Calculated properties

## rock-salt manganese(II) oxide
revPBE results
volume: 11 Å³/atom
measured: volume 10.97 Å³/atom (diffraction)

## β-brass (ZnCu)
LAK results
volume: 13 Å³/atom
measured: volume 12.77 Å³/atom (diffraction)